DFT results

Ge3Si (space group P-6m2), +3% uniaxial strain along [0001], other dimensions held by DFT-PBEsol → ΔE vs. the undeformed cell 9.458 meV atom⁻¹, uniaxial stress (+ tensile, − compressive) 4.413 GPa
L12 PdCu3 (space group Pm-3m), +2% biaxial strain in the (001) plane by PET-OMat-S (machine-learned potential) → frequency of the lowest Γ-point optical mode (negative values denote imaginary frequencies) 129.2 cm⁻¹
omega-Ti by GFN1-xTB (tight binding) → energy relative to the body-centred cubic (bcc) structure 13.98 meV atom⁻¹
gallium phosphide GaP (space group F-43m), on the lattice of GaAs by RPBE+D3 (remark: without LO-TO splitting) → highest phonon wavenumber at q = 0 (without LO–TO splitting) 297 cm⁻¹; vs observed: unstrained GaP (F-43m): highest zone-centre phonon = 364.8 cm⁻¹ (far-infrared ellipsometry)
SnSi2CO8 (space group P-4m2) by PBE+U → theoretical Eg 3.06 eV
bismuth aluminum oxide BiAlO3 (space group R3m), +2.4% biaxial strain in the (0001) plane, other dimensions held by DFT-r2SCAN → ΔE vs. the undeformed cell 14.35 meV atom⁻¹, mean in-plane stress σ∥ (positive = tensile) 8.581 GPa
SnSi2O6 (space group C222) by DFT-PBE → crystal density 2.999 g/cm^3, average distance from each atom to its closest neighbor 1.669 Å, lattice parameter a 5.264 Å, unit-cell parameter b 9.620 Å, c 5.923 Å, mean Sn-site bond distance (CN = 4) 1.938 Å
ordered Sn0.5Ge0.25Si0.25O2 (space group P1) by DFT-r2SCAN → E_form -2.02 eV/atom
Nb4TaVC2N4 (space group Cm), +2% uniaxial strain along [100] by PET-OMat-S (machine-learned potential) → atomic volume 11.0 Å^3/atom
Ga3AlAs4 (space group I-42m), +3% uniaxial strain along [100], other dimensions held by MACE-MPA-0 (machine-learned potential) → ΔE vs. the undeformed cell 5.872 meV atom⁻¹, uniaxial stress (+ tensile, − compressive) 2.556 GPa
baddeleyite-type NbNO, -1.5% uniaxial strain along [001] by DFT-PBE → ΔE vs. the undeformed cell 2.965 meV atom⁻¹, uniaxial stress (+ tensile, − compressive) -5.583 GPa
WTaSe3Te (space group P3m1) by rev-vdW-DF2 → atomic volume 23.0 Å^3/atom
Ni8As6BiSb (space group Fmm2) by r2SCAN+rVV10 → mean density of states in a window of roughly ±0.4 eV centred on EF 0.563 states/eV per atom
ordered W0.75Mo0.25Si2 (space group P2/m), -3% biaxial strain in the (010) plane by DFT-r2SCAN → mean density of states in a window of roughly ±0.4 eV centred on EF 0.083 states/eV per atom, ΔE vs. the undeformed cell 50.27 meV atom⁻¹, mean in-plane stress σ∥ (positive = tensile) -21.44 GPa
titanium tantalum oxide TiTaO4 (space group P-42_1m), -0.75% biaxial strain in the (001) plane by DFT-PBEsol → net spin moment 0.15 μB/atom
WO2Br2 (space group Pmma), -0.5% uniaxial strain along [100] by rev-vdW-DF2 → distance from O to its farthest first-shell neighbor 1.892 Å, avg. transverse strain εT 0.123 %